Simulation summary

Within WC, BNi₂ in I4/mcm, #140 (uniaxial strain ε = +2.4% along [001]) is found to have a calculated E_gap of 0.00 eV. As measured, unstrained BNi2 (I4/mcm) has a band gap of 0 eV (metallic, no gap). Ce₂N₂S in P3̄m1, #164 was studied in r2SCAN, where its lowest zone-center optical phonon frequency (negative if imaginary) equals 118.0 1/cm. Within r²SCAN+D3(BJ), AuKMgSe₂ in P2/c, #13 is found to have an electron effective mass m* of 0.36 m₀. Br₂CsFSn in P2₁/m, #11 (at a pressure of 3 GPa) was studied in HSE06, where its volume equals 28.2 A^3/atom. Within SevenNet-0 (machine-learned potential), Al2GeSe in I-42d is found to have an elastic tensor component C44 of 20.33 GPa, a Poisson's ratio (Hill) of 0.340, a longitudinal wave speed cL in a polycrystal of 4.455 km s⁻¹, a transverse wave speed cT in a polycrystalline solid of 2.192 km s⁻¹ and a θD from elastic constants of 254.8 K. CaCl₂Hg in R3̄m, #166 (under +2.25% shear between [0001] and [112̄0]) was studied in r2SCAN, where its energy difference ΔE with respect to the unstrained lattice equals 0.107 meV per atom and its τ equals 0.045 GPa. Within r2SCAN, IrPdTi₄ in P4/mmm, #123 is found to have a lowest zone-center optical phonon frequency (negative if imaginary) of 95.61 1/cm. MgZrNi4 in F-43m was studied in LAK (remark: doubtful: it includes the strain energy of another functional's geometry), where its heat of formation equals -0.28 eV atom⁻¹. Within HSE06+D3, Cl₄LiY in C2/m, #12 is found to have an average nearest-neighbor distance at the 3-coordinate Cl site of 2.630 Å. Within r²SCAN+SOC, BaCu₂Mg₂ in I4/mmm, #139 (uniaxial strain ε = -1.5% along [001]) is found to have a volume of 23.5 A^3/atom. AuCa₂In₄Ni in Amm2, #38 was studied in HSE03, where its volume equals 22.8 A^3/atom. Au₂RhTa in P4/mmm, #123 was studied in PBEsol, where its volume equals 16.1 A^3/atom. Ca2Y2AgAuTe6 in Amm2 was studied in PBEsol, where its longitudinal wave speed cL in a polycrystal equals 3.036 km s⁻¹, its transverse wave speed cT in a polycrystalline solid equals 1.370 km s⁻¹ and its θD from elastic constants equals 151.3 K. CsInTe₂ in I4̄m2, #119 was studied in PET-OMat-S (machine-learned potential), where its lowest zone-center optical phonon frequency (negative if imaginary) equals 44.06 1/cm, its mean κ_lat (T = 300 K) equals 0.965 W m⁻¹ K⁻¹, its basal-plane (⊥ c) lattice thermal conductivity at room temperature equals 1.204 W m⁻¹ K⁻¹, its κL along the c axis at room temperature equals 0.487 W m⁻¹ K⁻¹ and its lattice thermal conductivity (κxx + κyy + κzz)/3 at room temperature with one isotope per element equals 0.971 W m⁻¹ K⁻¹. PdSn₃Sr in Fmm2, #42 was studied in HSE06, where its DOS near EF (about ±0.4 eV) equals 0.280 states/eV per atom. Within PBEsol, TiRuFeGe in F-43m (+3% uniaxial strain along [001]) (remark: without LO-TO splitting) is found to have a top zone-centre optical mode of 272 1/cm. delafossite InCuO2 in R-3m was studied in HSE06, where its calculated E_gap equals 1.71 eV. Within r2SCAN, CoRu₅TaW in Immm, #71 is found to have a mass density of 13.90 g/cc, a mean NN distance of 2.696 Å, a unit-cell parameter a of 5.397 Å, a b of 5.398 Å, a unit-cell parameter c of 7.619 Å and a mean nearest-neighbour (NN) distance of tantalum for a coordination number of 12 of 2.697 Å. Within r2SCAN, Ag₃Bi₄ZnZr₄ in I4mm, #107 is found to have a lowest zone-center optical phonon frequency (negative if imaginary) of 56.35 1/cm. InRbS₂ in I4̄m2, #119 was studied in r2SCAN, where its volume equals 27.6 A^3/atom. Experiment gives InRbS2 (C2/c) a volume of 29.33 Å³/atom (diffraction). TaCu2Al in Fm-3m was studied in optB88-vdW, where its Fermi velocity averaged over the Fermi surface equals 3.532 10⁵ m/s. Within r2SCAN, C₂Y in C2/m, #12 is found to have a DOS near EF (about ±0.2 eV) of 0.095 states/eV per atom, an unscreened plasma energy averaged over polarisation directions of 3.079 eV and a ρ0λ averaged over transport directions of 40.17 10⁻¹⁶ Ω m². GaHfPt₂ in P6₃/mmc, #194 (ε_biax = +0.75% in the (112̄0) plane) was studied in PET-OMAD-S (machine-learned potential), where its volume equals 16.9 A^3/atom. Within HSE06, LaCuZnAl2 in I-4m2 (on the lattice of LaAuZnAl2) is found to have a DOS near EF (about ±0.2 eV) of 0.353 states/eV per atom.